{"formula": "rhombohedral CsScV2O7 (cesium scandium vanadium oxide)", "sg": "R3m, rhombohedral", "xc": "DFT (r2SCAN)", "volume [Å³/atom]": 18.2}
{"formula": "orthorhombic CsTaS3 (cesium tantalum sulfide)", "sg": "Cmc21, orthorhombic", "xc": "r2SCAN+rVV10", "volume [Å³/atom]": 27.9}
{"formula": "orthorhombic lithium chromium titanate (LiCrTiO4)", "sg": "Imma, orthorhombic", "xc": "DFT (r2SCAN)", "volume [Å³/atom]": 10.2}
{"formula": "rhombohedral chromium(II) fluoride (CrF2)", "sg": "R-3, rhombohedral", "measured": "CrF2 (P21/c): volume 12.96 Å³/atom (diffraction)", "xc": "r2SCAN+U+rVV10", "volume [Å³/atom]": 14.2}
{"formula": "CaBiO2I", "sg": "P21/m", "xc": "r2SCAN+rVV10", "volume [Å³/atom]": 22.6}
{"formula": "CeRhZn", "sg": "Pnma", "case": "no spin", "xc": "DFT (r2SCAN)", "volume [Å³/atom]": 19.1}
{"formula": "Eu2RhPd", "sg": "Amm2", "xc": "DFT (PBE)", "volume [Å³/atom]": 24.0}
{"formula": "orthorhombic CsTh2Se6 (cesium thorium selenide)", "sg": "Immm, orthorhombic", "xc": "r2SCAN+rVV10", "volume [Å³/atom]": 31.2}